| Formula | Space group | System | Theory | Remark | Result | measured |
|---|---|---|---|---|---|---|
| NbAlCo4 | F-43m | - | PET-OMat-S (machine-learned potential) | - | volume 12.2 Å3/atom | - |
| Ti3AlCN MAX phase | P-3m1 | - | PET-OMAD-S (machine-learned potential) | - | K0 159 GPa | Ti3AlCN (alloy, P63/mmc): bulk modulus = 189 GPa (300 K, resonant ultrasound spectroscopy) |
| HfCo4Pt | F-43m | - | DFT (PBEsol) | - | formation energy from the elements -0.35 eV per atom | - |
| HfTiN2O | I4mm | ε_biax = -1.6% in the (110) plane | DFT (PBEsol) | doubtful | static εr 23.9 | - |